Relaxed structures from a DFT study of Ce on Ta's site in Ta3N5 (Cmcm)

They can include metastable forms and reference structures, such as a clean host or a free molecule. Learned potentials proposed many of the starting structures, and made any amorphous part.

A periodic cell (CeN50Ta29, charge -1), relaxed in DD-RSH-CAM with forces of up to 0.18 eV/Å left:
80
Lattice="0 -10.2616 0 0 0 10.2984 -9.6807 -5.1308 0" pbc="T T T"
Ta -7.734 -11.626 0.61
Ta -3.861 -11.622 0.611
N 0.001 -7.055 0.638
Ta -9.677 -6.557 0.558
Ta -5.811 -6.493 0.612
Ta -1.94 -6.498 0.616
N -5.783 -12.244 0.724
N -3.897 -7.115 0.719
N -7.741 -7.124 0.756
N -1.937 -1.987 0.758
N -9.675 -14.992 1.068
N -7.728 -9.779 1.216
N -3.857 -9.768 1.22
N -5.827 -4.638 1.219
N -1.96 -4.647 1.212
N -7.627 -12.533 2.573
Ta -7.761 -8.257 2.572
Ce -0.007 -8.308 2.573
Ta -3.905 -8.213 2.572
N -5.816 -7.53 2.573
N -2.063 -7.395 2.571
Ta -5.79 -3.079 2.571
Ta -1.936 -3.126 2.571
N -0.001 -2.492 2.571
N -3.866 -2.402 2.571
N -7.718 -9.78 3.935
N -3.852 -9.769 3.926
N -5.824 -4.637 3.927
N -1.959 -4.648 3.933
N -9.67 -14.992 4.081
N -5.784 -12.244 4.419
N -7.742 -7.123 4.386
N -3.899 -7.116 4.424
N -1.938 -1.99 4.386
Ta -7.737 -11.631 4.537
Ta -3.863 -11.622 4.538
N -0.003 -7.059 4.508
Ta -5.815 -6.49 4.537
Ta -1.945 -6.495 4.535
Ta -9.679 -6.558 4.593
Ta -7.727 -8.901 5.77
Ta -3.873 -8.881 5.765
Ta -0.001 -8.927 5.824
Ta -5.805 -3.753 5.765
Ta -1.952 -3.77 5.772
N -7.733 -13.428 5.936
N -9.677 -8.324 5.916
N -5.807 -8.282 5.926
N -1.938 -8.3 5.937
N -3.866 -3.149 5.922
N -7.705 -10.734 6.381
N -3.869 -10.737 6.366
N -5.811 -5.607 6.367
N -1.977 -5.604 6.38
N -0.004 -0.526 6.427
N -9.675 -12.929 7.724
N -5.792 -12.949 7.723
Ta -7.717 -12.269 7.723
Ta -3.855 -12.271 7.724
N -7.733 -7.84 7.726
N -3.879 -7.818 7.724
Ta -9.668 -7.187 7.723
Ta -5.8 -7.141 7.724
Ta -1.934 -7.138 7.725
N -1.94 -2.713 7.722
N -9.68 -5.657 9.018
N -7.696 -10.736 9.062
N -3.864 -10.737 9.077
N -5.807 -5.607 9.078
N -1.972 -5.604 9.061
N -7.735 -13.43 9.512
N -9.678 -8.324 9.533
N -5.808 -8.284 9.523
N -1.938 -8.298 9.511
N -3.867 -3.149 9.524
Ta -0.001 -8.929 9.618
Ta -7.73 -8.901 9.672
Ta -3.877 -8.881 9.675
Ta -5.808 -3.751 9.678
Ta -1.954 -3.771 9.671

A periodic cell (CeN50Ta29, net moment 1 μB), relaxed in DD-RSH-CAM with forces of up to 0.76 eV/Å left:
80
Lattice="0 -10.2616 0 0 0 10.2984 -9.6807 -5.1308 0" pbc="T T T"
Ta 0.001 -1.407 0.545
Ta -7.687 -11.63 0.599
Ta -3.841 -11.616 0.628
N -0.003 -7.192 0.575
Ta -5.835 -6.487 0.621
Ta -1.988 -6.501 0.605
N -5.779 -12.233 0.717
N -3.904 -7.109 0.715
N -7.737 -7.146 0.757
N -1.944 -2.017 0.759
N -7.729 -9.8 1.201
N -3.86 -9.756 1.223
N -1.958 -4.67 1.206
N -5.827 -4.625 1.218
N 0 -0.073 1.923
N -7.628 -12.498 2.567
Ta -7.786 -8.283 2.569
Ta -3.916 -8.203 2.571
Ce -0.002 -8.244 2.561
N -5.801 -7.514 2.571
N -2.057 -7.364 2.567
Ta -1.909 -3.152 2.579
Ta -5.776 -3.071 2.57
N -0.004 -2.727 2.577
N -3.881 -2.38 2.571
N -0.011 -0.08 3.295
N -7.722 -9.802 3.938
N -3.852 -9.759 3.922
N -1.954 -4.672 3.942
N -5.829 -4.628 3.924
N -5.781 -12.238 4.421
N -7.734 -7.154 4.386
N -3.904 -7.112 4.424
N -1.95 -2.028 4.394
Ta -7.693 -11.632 4.543
Ta -3.845 -11.617 4.522
Ta -5.837 -6.488 4.524
Ta -1.987 -6.503 4.538
N -0.002 -7.202 4.558
Ta 0 -1.432 4.631
Ta -7.741 -8.878 5.756
Ta -3.903 -8.879 5.752
Ta -5.778 -3.752 5.752
Ta -1.946 -3.745 5.768
N -9.677 -8.304 5.939
N -5.821 -8.274 5.934
N -3.858 -3.141 5.931
N -7.705 -13.428 5.961
Ta -0.002 -8.715 5.998
N -1.968 -8.297 5.964
N 0 -0.395 6.313
N -7.682 -10.724 6.371
N -3.866 -10.726 6.357
N -5.803 -5.596 6.357
N -2.007 -5.596 6.371
N -5.747 -12.903 7.723
N -9.679 -12.85 7.714
Ta -7.576 -12.198 7.72
Ta -3.811 -12.227 7.725
N -7.755 -7.778 7.723
N -3.923 -7.782 7.722
Ta -9.661 -7.09 7.741
Ta -5.84 -7.101 7.723
Ta -2.084 -7.067 7.723
N -1.916 -2.659 7.723
N -7.666 -10.718 9.06
N -3.854 -10.724 9.085
N -5.804 -5.594 9.082
N -2.013 -5.588 9.064
N -9.669 -5.525 9.131
Ta -0.004 -8.713 9.43
N -7.708 -13.423 9.482
N -5.822 -8.272 9.514
N -1.968 -8.292 9.48
N 0 -3.168 9.52
N -3.857 -3.138 9.518
Ta -7.745 -8.875 9.68
Ta -3.907 -8.877 9.689
Ta -5.78 -3.749 9.685
Ta -1.946 -3.742 9.69
